First-principles data

## AlGa4P2As3 (R3m, #160), -0.75% equibiaxial strain in (0001)
DFT (PBEsol) results
ε_⊥ (normal to the (0001) plane): 0.353 %

## AgTa (P4/nmm, #129)
DFT (PBEsol) results
remark: without LO-TO splitting
highest optical phonon frequency at Γ: 167 cm⁻¹

## SnScGeSbSe5 (P3m1, #156), under biaxial strain of +2% in the (0001) plane, other dimensions fixed
rVV10 results
remark: doubtful
effective mass of electrons: 0.35 m₀

## PtGeO2 (R-3m, #166)
DFT (PBEsol) results
remark: doubtful
ΔH_f: -0.73 eV/atom

## LiNbO3-type manganese metatitanate, at a pressure of 2 GPa
r2SCAN meta-GGA results
maximum site-projected spin moment: 4.423 Bohr magnetons
experiment: MnTiO3 (R3c) at ambient pressure: ordered moment = 3.9 μB (for Mn, 2 K, neutron diffraction)

## GaBP2 (P-4m2, #115)
DFT (PBEsol) results
lattice parameter along the a axis: 3.472 Å
cell length c: 5.133 Å
ρ: 3.823 g/cm3
average nearest-neighbor distance: 2.103 Å
shortest B–neighbor distance in the first coordination shell: 2.041 Å
distance from boron to the furthest atom in its first coordination sphere: 2.041 Å

## Ru3Cr3B (Fd-3m, #227)
DFT (PBE) results
maximum site-projected spin moment: 0.000 Bohr magnetons

## Zn7HgSe6Te2 (Amm2)
Stillinger-Weber (force field) results
minimum optical phonon frequency ω_min at the Γ point (imaginary modes negative): 50.94 cm⁻¹

## SnAu2Gd2 (P4/mbm, #127)
PBE+U results
ΔH_f: -0.81 eV/atom

## MgCu3PdV3 (P4mm, #99), +2.4% equibiaxial strain in (001)
DFT (PBEsol) results
remark: doubtful: the average over energy may be far from the value at the Fermi level itself, and can even change the other way
density of states within about 0.2 eV of the Fermi energy: 0.619 states/eV per atom

## Al2GaSc3N6 (Amm2, #38), +1.2% equibiaxial strain in (100)
DFT (PBEsol) results
remark: doubtful
effective mass of electrons: 0.63 m₀

## Lu2Ge2O5 (P-3m1, #164), at a pressure of 4 GPa
DFT (PBEsol) results
volume: 13.4 Å3/atom

## layered LiCoO2 (R-3m), -0.5% biaxial strain in the (11-20) plane
BLYP results
energy difference ΔE with respect to the unstrained lattice: 0.367 meV/atom
average in-plane stress (tensile positive): -1.403 GPa

## Cd4YSbO4 (P4/mmm, #123), with the lattice vectors of YCd4AsO4
r2SCAN meta-GGA results
bulk modulus: 116 GPa

## Sn2ZrPb3O9 (P4mm, #99)
optB88-vdW results
calculated band-gap energy: 1.68 eV

## hafnium(IV) oxide (P42/nmc, #137), [001] axis strained uniaxially by +1%
DFT (PBEsol) results
calculated smallest direct gap: 4.729 eV
experiment: unstrained HfO2 (phase not stated): smallest direct gap = 5.9 eV

## Pd8In3Sn (P-6m2)
DFT (PBE) results
density of states within about 0.4 eV of the Fermi energy: 0.399 states/eV per atom

## Sn2ZrBa3O9 (P4/mmm, #123)
MACE-MPA-0 (machine-learned potential) results
minimum optical phonon frequency ω_min at the Γ point (imaginary modes negative): 69.01 cm⁻¹

## nitratine (nitrate of soda), at a pressure of 6 GPa
r2SCAN meta-GGA results
calculated smallest direct gap: 3.933 eV

## AlInSb2 (R3m, #160)
DFT (PBEsol) results
volume: 31.9 Å3/atom

## ReMoS3Se, two-dimensional crystal, under an in-plane biaxial strain of +1%
DFT (PBE) results
average nearest-neighbor distance: 2.419 Å
vertical distance between the top and bottom atoms: 3.382 Å
shortest Re–neighbor distance in the first coordination shell: 2.376 Å
distance from rhenium to the furthest atom in its first coordination sphere: 2.520 Å

## Ga2InYO6 (R3, #146)
DFT (PBE) results
calculated smallest direct gap: 2.728 eV

## Bi2AlIn (Pmmm, #47)
DFT (PBEsol) results
density of states within about 0.2 eV of the Fermi energy: 0.446 states/eV per atom
mean Fermi speed: 9.682 10⁵ m/s

## ZrHfSiGe (Pmmm)
DFT (PBE) results
calculated band-gap energy: 0.00 eV

## V2NbTaO10 (P4, #75)
SevenNet-0 (machine-learned potential) results
G_H: 40.46 GPa
aggregate Young's modulus Y (VRH): 105.7 GPa
c11: 192.7 GPa
c12: 60.16 GPa
c13: 56.61 GPa
c33: 112.1 GPa

## MoAl2 (Fm-3m, #225), with the lattice vectors of Al2Cu
DFT (PBEsol) results
remark: doubtful
maximum site-projected spin moment: 0.299 Bohr magnetons

## AsGa2Al5N8 (P-42m, #111)
PET-MAD-S 1.6 (machine-learned potential) results
remark: without LO-TO splitting
highest optical phonon frequency at Γ: 763 cm⁻¹

## Zn5S4Se (R3m, #160), [0001] axis strained uniaxially by +2%
Stillinger-Weber (force field) results
energy difference ΔE with respect to the unstrained lattice: 2.004 meV/atom
longitudinal stress in uniaxial tension (+) or compression (−): 1.547 GPa

## Ge2Al2S5 (P-3m1, #164)
DFT-LDA results
remark: doubtful
density of states within about 0.2 eV of the Fermi energy: 0.052 states/eV per atom

## Ga7AlP3As5 (Cm), +1.5% uniaxial strain along [001]
HSE06@PBE results
calculated band-gap energy: 1.42 eV

## magnesium metagermanate (P4mm, #99)
PBE+D3(BJ) results
volume: 11.4 Å3/atom
experiment: MgGeO3 (C2/c): volume = 10.88 Å³/atom (293 K, diffraction)

## TiMoHfO6 (P3m1, #156)
WC results
maximum site-projected spin moment: 1.315 Bohr magnetons